Calculated properties

## ordered Hf0.5Zr0.5O2 (P21)
PET-MAD-S 1.6+D3(BJ) (machine-learned potential) results
atomic volume: 11.2 Å^3/atom

## InGa3N4 (P3m1)
r2SCAN meta-GGA results
calculated width of the largest electronic gap close to E_F: 1.042 eV
calculated E_LUMO − E_HOMO: 1.042 eV
measured: In0.25Ga0.75N (alloy, wurtzite, P63mc): band gap 2.71 eV (film, spectroscopic ellipsometry)

## Ti-Ta-Nb-Al compound Ti2TaNbAl12 (Pmmm), Ta_{Al}[0] (site 1 of 6), 32 atoms per supercell
optB88-vdW results
average DOS within approximately ±0.4 eV of the Fermi level: 0.328 states/eV per atom

## defect chalcopyrite CdAl2Se4 (I-4), Bi_{Cd}, 1/5 substitution
r2SCAN meta-GGA results
substitutional energy: 2.47 eV

## (010) ordered W0.5Mo0.5 surface (Cmmm), t_film = 11.1 Å
RPBE results
WF: 4.46 eV

## TaNbN2 (Imm2), Zr substituting for Ta, 1 in 9
DFT (PBEsol) results
remark: doubtful
cell spin magnetic moment: 0.002 μB
max. atomic spin moment m_s: 0.000 μB

## HfSSe (C2/m), isolated sheet, 3 monolayers
PBE+D3(BJ) results
calculated band gap: 0.47 eV

## Pt-Au compound PtAu (P4/mmm)
SCAN results
polarization-averaged intraband plasma energy: 7.107 eV
basal-plane Drude plasma energy ħω_p: 7.318 eV
Drude plasma frequency for light polarized along c: 6.665 eV
⟨ρλ⟩ (orientational average): 7.266 10⁻¹⁶ Ω m²
(ρλ)_ab: 6.644 10⁻¹⁶ Ω m²
ρλ along the c-axis: 8.939 10⁻¹⁶ Ω m²

## MnCdV2O7 (manganese cadmium vanadium oxide) (C2)
PET-OMat-S (machine-learned potential) results
remark: not the ground state
atomic volume: 14.2 Å^3/atom

## antifluorite K2O (Fm-3m)
WC results
calculated width of the largest electronic gap close to E_F: 1.873 eV
calculated E_LUMO − E_HOMO: 1.873 eV

## Ge3Si3N8 (Imm2), Al substituting for Ge (4-fold site), 1 in 6
SevenNet-0 (machine-learned potential) results
substitutional energy: -1.48 eV

## rock-salt PbSe
DFT (PBE) results
calculated minimum direct energy gap: 0.367 eV
measured: smallest direct gap 0.29 eV (rocksalt, 300 K, direct)